First-principles data

compound	space group	functional	result	measured
D022 niobium trialuminide	-	B3LYP	a 3.853 Å; c lattice constant 8.673 Å	a = 3.841, c = 8.641 Å
Ti3AlC2	P63/mmc	r²SCAN-L	a 3.069 Å; c lattice constant 18.578 Å	a = 3.07, c = 18.57 Å (MAX phase)
lead(II) oxide	P4/nmm	r²SCAN+D4	a 3.984 Å; c lattice constant 5.121 Å	a = 3.972 Å (tetragonal (red, litharge))
mullite-type PbAlO4B	-	PBE0	a 7.121 Å; lattice constant b 5.747 Å; c lattice constant 7.990 Å	a = 6.921, b = 5.713, c = 8.021 Å (295 K, powder neutron diffraction, on the paper's own axes)
delta-Y2S3	P21/m	vdW-DF3-opt2	a 10.147 Å; lattice constant b 3.997 Å; c lattice constant 17.509 Å; lattice parameter β 98.68 °	-
β-manganese sulfide	-	GGA-PBEsol	a 5.351 Å	a = 5.6 Å (sphalerite, 298 K)
Mo10K3O30	C2/m	r²SCAN	a 18.476 Å; lattice constant b 7.530 Å; c lattice constant 10.008 Å; lattice parameter β 118.65 °	-
HgCs2Se2	Pbam	SCAN	a 8.274 Å; lattice constant b 10.411 Å; c lattice constant 4.781 Å	a = 8.185, b = 10.33, c = 4.711 Å (100 K, diffraction, on the paper's own axes)
ZnErCsSe3	Cmcm	BEEF-vdW	a 4.186 Å; lattice constant b 16.345 Å; c lattice constant 10.989 Å	a = 4.117, b = 15.816, c = 10.857 Å (153 K, diffraction, on the paper's own axes)
rhombohedral lithium niobate	R3c	PBE0	a 5.132 Å; c lattice constant 13.843 Å	a = 5.148, c = 13.863 Å (297 K)
claudetite I (arsenic trioxide)	-	LDA	a 4.401 Å; lattice constant b 12.399 Å; c lattice constant 6.480 Å; lattice parameter β 126.22 °	a = 4.546, b = 13.001 Å (X-ray diffraction, on the paper's own axes)
KIn(TeO3)2	Pnma	rev-vdW-DF2	a 13.258 Å; lattice constant b 5.906 Å; c lattice constant 8.192 Å	a = 13.304, b = 5.834, c = 8.251 Å (298 K, diffraction, on the paper's own axes)